HSE06 hybrid DFT predicts that Te-site Ag (AgTe) (4-fold site) in Ga2Te5 (I4/m) (1/20 substitution) has a computed widest band gap in the vicinity of the Fermi level of 1.028 eV and a computed HOMO-LUMO energy gap ΔEHL of 0.000 eV. Experimentally, Ga2Te5 (I4/m) has a smallest direct gap of 1.36 eV (film, optical absorption corrected for scattering).
HSE06 hybrid DFT gives LuYCaO4 (Cmc2_1) a computed bandgap of 4.72 eV.
HSE06+D3 predicts that Ge2PtSe2Te2 (C2/m) has a length of lattice vector a of 11.32 Å, a cell length b of 3.803 Å, a c-axis length of 9.248 Å, a density ρ of 6.972 g/cc, a ⟨dNN⟩ of 2.507 Å and an angle between the a and c axes of the conventional cell of 115.6 °.
DFT (PBEsol) gives the (100) surface of SrMnSb2 (P4/nmm) (6.5 Å film) (remark: not the ground state) a workfunction of 3.59 eV.
r²SCAN+D3(BJ) gives a sheet of GaSeF (Pnnm) (1 layer) a computed bandgap of 3.61 eV.
MGGAC gives Co-site Ni (NiCo) (site 4 of 4) in Co3Rh (R-3m) (16.7% Ni doping) a near-Fermi-level density of states (DOS, window half-width ≈ 0.4 eV) of 0.782 states/eV per atom, a near-EF spin polarization of -55.37 %, a total spin moment per cell of 11.52 μB and a highest spin magnetic moment among all atomic sites of 2.037 μB.
HSE06 hybrid DFT gives Cs2KLi3Se3O12 (Imm2) (remark: doubtful: the cell and its end members may not have kept one structure) a mixing enthalpy with respect to F-43m CsLiSeO4 and F-43m KLiSeO4 of 0.278 meV atom⁻¹.
DFT-LDA predicts that VSCl (C2/m) has a near-Fermi-level density of states (DOS, window half-width ≈ 0.2 eV) of 0.678 states/eV per atom.
DFT (PBEsol) predicts that a neutral Ta monovacancy (VTa) in Pd6TaMg (P4/mmm) (supercell size: 32 atoms, reference: pure elements) has an energy of formation of 4.25 eV.
EAM (force field) gives the (001) surface of Co8Al (I4/mmm) (5.2 Å film) a specific surface energy of 1.95 J/m2.
vdW-DF3-opt1 predicts that BiCs2F6 (P-3m1) (remark: doubtful: it includes the strain energy of another functional's geometry) has an E_form of -2.58 eV/atom.
DFT (PBEsol) gives Si-site As (AsSi) in Sc2SiS (Cmcm) (1/8 substitution) a substitution energy of -0.26 eV.